Computed values

compound, symmetry, case, experiment, method, remark, result
Zr3Si3N8, "R3, no. 146", "neutral Si vacancy defect, 28-atom supercell, referenced to the pure elements", -, DFT-PBEsol, -, formation energy 6.7 eV
Ti2Ru2IrRhAl2, "I4mm, no. 107", -, -, DFT-r2SCAN, -, bulk modulus 230 GPa
Ge5Si, "P3m1, no. 156", "(11-20) surface plane, H-terminated 4.0 Å slab", -, DFT-HSE06, -, calculated band gap 2.6 eV
InGaO3, R3, -, "InGaO3 (β-Ga2O3 type, C2/m): band gap 3.3 eV (approximate)", DFT-HSE06, -, calculated band gap 3.3 eV
β-gallium nitride, -, -, "GaN (P63mc): formation enthalpy -130 kJ/mol, or -0.67 eV per atom (a quantity whose measured values have been debated)", DFT (LDA), doubtful: it includes the strain energy of another functional's geometry, formation energy -0.8 eV/atom
Ag4Al, "R-3m, no. 166", -, -, DFT-r2SCAN, -, volume 17 Å³/atom
AlBN2, Pm, "S substituting for N (4-fold site), 1 in 16", -, DFT-r2SCAN, doubtful, net spin moment of the cell 0.406 μB; largest spin moment on one atom 0.016 μB
MnCo3, "Pm-3m, no. 221", -, -, optB86b-vdW, doubtful, density of states within about 0.2 eV of the Fermi level 1.968 states/eV per atom; mean Fermi velocity 2.153 10⁵ m/s